Computed values

- Al3 Cu1 Pt1 (P-3m1, No. 164): SevenNet-l3i5 (machine-learned potential) Voigt–Reuss–Hill shear modulus 32.46 GPa, aggregate Young's modulus Y (VRH) 89.62 GPa, elastic tensor component C<sub>11</sub> 163.2 GPa, elastic tensor component C<sub>12</sub> 102.0 GPa, elastic tensor component C<sub>13</sub> 91.95 GPa, elastic tensor component C<sub>33</sub> 236.0 GPa
- Co1 Fe2 Ga1 (P4/mmm, No. 123): DFT-PBE elastic tensor component C<sub>12</sub> 180.3 GPa, elastic tensor component C<sub>13</sub> 140.9 GPa, elastic tensor component C<sub>33</sub> 249.4 GPa, elastic tensor component C<sub>44</sub> 98.93 GPa, maximum site-projected spin moment 2.476 μB, VRH Poisson's ratio 0.341
- Fe1 O3 Sb1 (R3c, No. 161), (0001) biaxial strain, ε = +0.5%: revTPSS magnetic moment per atom 0.0 μ_B/atom
- Co1 Pd1 (Pmmn, No. 59), (010) biaxial strain, ε = -0.75%: DFT-PBEsol lattice constant a 2.617 Å, unit-cell edge length b 3.586 Å, unit-cell parameter c 5.384 Å, ρ<sub>calc</sub> 10.87 g/cm^3, mean nearest-neighbor separation 2.503 Å, shortest center-to-vertex distance in the Co coordination polyhedron 2.502 Å
- VMoCl6 (P-31m): rVV10 ρ<sub>calc</sub> 3.164 g/cm^3, mean nearest-neighbor separation 2.409 Å, lattice constant a 6.109 Å, unit-cell parameter c 5.839 Å, mean bond length between the Cl site and its 2 nearest neighbours 2.422 Å
- Al1 Ga2 N4 Sc1 (Pm, No. 6): DFT-PBE electron effective mass m* 0.22 mₑ
- Lu2CoRu5B4 (Cmmm), +2% biaxial strain in the (010) plane: AM05 DOS within ~0.4 eV of E<sub>F</sub> 0.686 states/eV per atom, strain-induced change in total energy 12.11 meV/atom, average of the two in-plane principal stresses (tension taken as positive) 7.219 GPa
- Ga1 In1 Se2, free-standing 2D crystal, +4.8% in-plane biaxial strain: rSCAN strain-induced change in total energy 36.20 meV/atom, mean in-plane stress (σ<sub>xx</sub> + σ<sub>yy</sub>)/2 (negative in compression) 3.296 N/m
- S1 Se3 Sn2 (P-3m1, No. 164), (0001) biaxial strain, ε = -1%: DFT (LDA) calculated min. direct gap 0.837 eV
- Ba3Ti2SnO9 (P4/mmm): MACE-MPA-0 (machine-learned potential) atomic volume 14 Å3/atom
- α-quartz germanium dioxide, under uniaxial strain of -0.75% in the [1-100] direction: WC atomic volume 13 Å3/atom [experiment: unstrained GeO2 (P3221): volume 13.53 Å³/atom (diffraction)]
- 2H-indium arsenide: PBE+D3(BJ) E<sub>form</sub> -0.2 eV atom⁻¹ [experiment: InAs (F-43m): formation enthalpy -58.6 kJ/mol (298 K)]
- Nb1 Si4 Ti3 (Pmmm, No. 47): DFT-PBEsol longest Nb–neighbour distance in the first coordination sphere 2.877 Å
- Hf1 Nb1 O6 Pb2 (P4/mmm, No. 123), (001) biaxial strain, ε = +0.75%: optB88-vdW DOS within ~0.2 eV of E<sub>F</sub> 0.395 states/eV per atom, average of the two in-plane principal stresses (tension taken as positive) 2.453 GPa
- BrF3 (Cmc21), +2% uniaxial strain along [001]: PET-OMat-S+D3(BJ) (machine-learned potential) (remark: doubtful: it relaxed to a cell whose proportions differ from the given one's by over 8%) strain-induced change in total energy 0.389 meV/atom, uniaxial normal stress (compression negative) 0.455 GPa
- Al1 As4 Ga3 (Cm, No. 8): DFT (LDA) shortest center-to-vertex distance in the Ga coordination polyhedron 2.436 Å, longest Ga–neighbour distance in the first coordination sphere 2.448 Å